How well do first-principles methods describe Pb2NbO2(SeO3)2Cl (P21)?

Volume: calculated: DFT-r2SCAN 16.77 Å³/atom; vdW-DF3-opt2 16.42 Å³/atom; SCAN 16.58 Å³/atom; DFT-PBE 17.74 Å³/atom; DFT-HSE06 17.27 Å³/atom; PBE0 17.22 Å³/atom; DFT-PBEsol 16.45 Å³/atom; BLYP 18.88 Å³/atom; optB88-vdW 16.65 Å³/atom; DFT (LDA) 15.54 Å³/atom; r2SCANh 16.71 Å³/atom; HSE06+D3 16.11 Å³/atom; vdW-DF2 17.94 Å³/atom; optB86b-vdW 16.47 Å³/atom | expt.: 16.40 Å³/atom (293 K, diffraction)